With LDA, we obtain for Ir4AgCu in Amm2 (+2.4% uniaxial strain along [010], other dimensions held) a density of states within about 0.2 eV of the Fermi level of 1.296 states/eV per atom. With WC, we obtain for CaYB2O6 in #148 (remark: doubtful: the average over energy may be far from the value at the Fermi level itself, and can even change the other way) a density of states within about 0.2 eV of the Fermi level of 0.713 states/eV per atom. Calculations on CrZn3 in #139 with HSE06 yield a density of states within about 0.2 eV of the Fermi level of 0.342 states/eV per atom, a spin polarisation near the Fermi level of -9.71 % and a largest spin moment on one atom of 3.935 μB. Calculations on Ni7AlGe2 in #139 (under biaxial strain of -0.75% in the (001) plane) with r2SCAN yield a density of states within about 0.2 eV of the Fermi level of 0.480 states/eV per atom, an energy relative to the unstrained cell of 0.840 meV/atom and a mean in-plane stress, positive in tension of -1.197 GPa. With r²SCAN+rVV10+SOC, we obtain for SRO in #186 (15 GPa) a density of states within about 0.2 eV of the Fermi level of 0.647 states/eV per atom. With r²SCAN+D3(BJ)-ATM, we obtain for Hf3AuN in Pm-3m (+2% biaxial strain in the (110) plane) a density of states within about 0.2 eV of the Fermi level of 0.526 states/eV per atom, an energy relative to the unstrained cell of 12.52 meV/atom and a mean in-plane stress, positive in tension of 5.880 GPa. With PBEsol, we obtain for Pt3AgCd2 in #123 (with the lattice vectors of Pt3AgZn2) a density of states within about 0.2 eV of the Fermi level of 0.291 states/eV per atom. With r²SCAN-L, we obtain for LiIrNiGa in #216 (with the lattice vectors of MgIrNiGa) a density of states within about 0.2 eV of the Fermi level of 0.398 states/eV per atom, a mean Fermi velocity of 5.861 10⁵ m/s and a largest spin moment on one atom of 0.005 μB. With r2SCAN, we obtain for NbSnS2Se2 in #164 (under biaxial strain of +0.5% in the (0001) plane) a density of states within about 0.2 eV of the Fermi level of 0.364 states/eV per atom. Calculations on Ti4C3O in #166 with BEEF-vdW yield a density of states within about 0.2 eV of the Fermi level of 0.383 states/eV per atom. With vdW-DF-cx, we obtain for 1T-vanadium disulfide (1.5 GPa) a density of states within about 0.2 eV of the Fermi level of 0.718 states/eV per atom and a mean Fermi velocity of 3.207 10⁵ m/s. With r2SCAN, we obtain for CuZr in #8 (uniaxial strain ε = -1.5% along [001]) a density of states within about 0.2 eV of the Fermi level of 0.878 states/eV per atom, an energy relative to the unstrained cell of 0.906 meV/atom and a uniaxial stress, positive in tension of -1.003 GPa. Calculations on Y2CoPd3 in #166 with r2SCAN yield a density of states within about 0.2 eV of the Fermi level of 0.521 states/eV per atom, a spin polarisation near the Fermi level of -26.09 % and a largest spin moment on one atom of 1.794 μB. With SCAN+rVV10, we obtain for L10 FePt in P4/mmm a density of states within about 0.2 eV of the Fermi level of 0.578 states/eV per atom, a mean Fermi velocity of 5.737 10⁵ m/s, a spin polarisation near the Fermi level of -51.17 % and a largest spin moment on one atom of 3.209 μB. Experimentally, it has an ordered moment of 2.8 μB (for Fe, by neutron diffraction, on a bulk sample). Calculations on Cu3AuSn6 in #166 (-3% strain along the [0001] axis, no transverse cell relaxation) with vdW-DF2 yield a density of states within about 0.2 eV of the Fermi level of 0.404 states/eV per atom. Calculations on AgCu8 in #162 (+1% strain along the [1-100] axis, no transverse cell relaxation) with r2SCAN (remark: doubtful: the k-mesh, or the interpolation on it, may be too coarse) yield a density of states within about 0.2 eV of the Fermi level of 0.253 states/eV per atom.